DFT-LDA gives a Cl dopant on a F site in K4H3F [Pm-3m, no. 221] (substituted fraction x = 1/4) a calculated widest gap near the Fermi level of 3.059 eV and a calculated gap between filled and empty levels of 3.059 eV. HSE06 hybrid DFT predicts that a Pt dopant on a Cd site in chalcopyrite CdGeP2 [I-42d, no. 122] (substituted fraction x = 1/10) has a calculated widest gap near the Fermi level of 0.953 eV and a calculated gap between filled and empty levels of 0.953 eV. Experiment gives undoped CdGeP2 (I-42d) a band gap of 1.8 eV. evGW0@r2SCAN gives w-BN [P63mc, no. 186] a calculated widest gap near the Fermi level of 6.767 eV and a calculated gap between filled and empty levels of 6.767 eV. As measured, BN (hexagonal, P63/mmc) has a band gap of 6.4 eV (approximate). GW (G₀W₀@PBEsol) gives 3R-LaCuO2 a calculated widest gap near the Fermi level of 3.435 eV and a calculated gap between filled and empty levels of 3.435 eV. HSE06 hybrid DFT gives an Au dopant on a W site in WAlO4 [C2/m, no. 12] (substituted fraction x = 1/6) (remark: doubtful) a calculated widest gap near the Fermi level of 1.647 eV. HISS predicts that argutite (GeO2) has a calculated widest gap near the Fermi level of 4.990 eV and a calculated gap between filled and empty levels of 4.990 eV. Experimentally, it has a band gap of 4.68 eV (rutile, 10 K, optical absorption). DD-PBE0+SOC gives a neutral Se vacancy defect (site 2 of 4) in PbCd5S2Se4 [Cm, no. 8] (periodic cell with 36 atoms) a calculated widest gap near the Fermi level of 1.550 eV and a calculated gap between filled and empty levels of 1.550 eV. r2SCAN meta-GGA gives Zn substituting for Li in CsLiHgSe2 [I-4m2] (1 in 5) a calculated widest gap near the Fermi level of 1.193 eV and a calculated gap between filled and empty levels of 0.000 eV. HSE06 hybrid DFT predicts that an In dopant on a Cd site in CdZn3S2Se2 [Cm, no. 8] (substituted fraction x = 1/4) has a calculated widest gap near the Fermi level of 2.007 eV. TM predicts that a Nb dopant on an In site (site 2 of 2) in gamma-InSe [R3m, no. 160] (substituted fraction x = 1/14) has a calculated widest gap near the Fermi level of 0.457 eV and a calculated gap between filled and empty levels of 0.457 eV. Experimentally, undoped InSe (γ, R3m) has a band gap of 1.29 eV. HSE06 hybrid DFT gives CdSiN2 [Pna21, no. 33] a calculated widest gap near the Fermi level of 2.809 eV and a calculated gap between filled and empty levels of 2.809 eV. HSE06 hybrid DFT gives a neutral P vacancy defect in CaTiP2O8 [C2/m, no. 12] (periodic cell with 36 atoms) a calculated widest gap near the Fermi level of 3.143 eV, a calculated gap between filled and empty levels of 3.143 eV, a net spin moment of the cell of 1 μB and a largest spin moment on one atom of 0.314 μB. HSE06 hybrid DFT gives a neutral S vacancy defect (site 1 of 3) in Mg2Zn3S5 [I-4m2, no. 119] (periodic cell with 50 atoms) a calculated widest gap near the Fermi level of 2.926 eV and a calculated gap between filled and empty levels of 2.926 eV. HLE17 gives a neutral Np-on-Na antisite defect (site 2 of 3) in Na5NpO6 [C2/m, no. 12] (periodic cell with 36 atoms) (remark: doubtful) a calculated widest gap near the Fermi level of 0.754 eV. DFT-LDA gives a Te dopant on a Cl site in rock salt AgCl [Fm-3m, no. 225] (with 3.7% tellurium) a calculated widest gap near the Fermi level of 0.298 eV and a calculated gap between filled and empty levels of 0.000 eV. In the lab, undoped AgCl (Fm-3m) shows a band gap of 3.2 eV (indirect). HSE06 hybrid DFT gives a N dopant on an O site (site 2 of 4) in LaPO4 [P21/c, no. 14] (substituted fraction x = 1/16) a calculated widest gap near the Fermi level of 3.828 eV, a calculated gap between filled and empty levels of 2.718 eV, a net spin moment of the cell of 1 μB and a largest spin moment on one atom of 0.562 μB. As measured, undoped LaPO4 (P21/c) has an optical gap of 8.0 eV (host exciton creation energy near 10 K).